compound	space group	functional	remark	magnetic moment per atom [Bohr magnetons per atom]	lab value
TlBiS₂	R3̄m, rhombohedral	DFT (PBE)	-	0.00	-
orthorhombic BiMnO₃	-	DFT (PBE)	-	0.00	BiMnO3 (C2/c): net moment = 0.78 μB/atom (at 5 K)
KCu₂NbS₄	P2, monoclinic	r2SCAN meta-GGA	-	0.00	-
CsSnN	F4̄3m, cubic	vdW-DF3-opt2	-	0.00	-
nitratine (NaNO₃)	R3̄c, rhombohedral	r2SCAN0	-	0.00	-
CrCl₂	Pnnm, orthorhombic	r2SCAN+U	-	0.00	-
BaZn₂Sb₂	Pnma, orthorhombic	HSEsol	-	0.00	-
Mn₃VO₆	Ia3̄, cubic	r2SCAN+U	-	1.40	-
NaFe₂F₆	P1, triclinic	r2SCAN+U	-	0.11	-
K₃MnF₆	P2₁/c, monoclinic	r2SCAN+U	the magnetic order is undecided	0.40	-
KTlS2	I-4m2	HSEsol	-	0.00	-
YRhTl5	P4/mmm	r2SCAN meta-GGA	-	0.00	-
PbSiO3	Pna21	DFT (PBE)	-	0.00	-
Zn₃MoN₄	Pmn2₁, orthorhombic	r2SCAN meta-GGA	-	0.00	-
Bi2GeTeO8	P-1	DFT (PBEsol)	-	0.00	-
ScNbGe	I4/mmm, tetragonal	r2SCAN meta-GGA	-	0.00	-
TaTeSe	P3̄m1, trigonal	r2SCAN+D4	-	0.28	-
K₂Y₂H₅	R3̄m, rhombohedral	DFT (PBE)	-	0.00	-
RbBe3H7	P3m1	r2SCAN+rVV10	-	0.00	-
CsCrCl₃	I4/mcm, tetragonal	r2SCAN+U+rVV10	-	0.80	-
FeCoSi	Pnma, orthorhombic	r2SCAN meta-GGA	-	1.08	-
Co₂GaAl	Fm3̄m, cubic	r2SCAN meta-GGA	-	0.00	-
CaEuSi₂P₄	I4̄, tetragonal	r2SCAN+rVV10	-	0.88	-
Y₃ScIn₄	Im3̄m, cubic	DFT (PBE)	-	0.00	-